HSE06@PBE run on BC2N(110) in P222_1, #17, 5.1 Å thick finished: calculated band gap = 2.5 eV; vs measured: bulk BC2N (phase not stated): band gap 2.0 eV
HSE06@PBE run on BiTaO4(110) in I4_1/amd, #141, 10.5 Å thick finished: calculated band gap = 4.5 eV; vs measured: bulk BiTaO4 (P-1): band gap 3.06 eV (powder, UV-vis diffuse reflectance)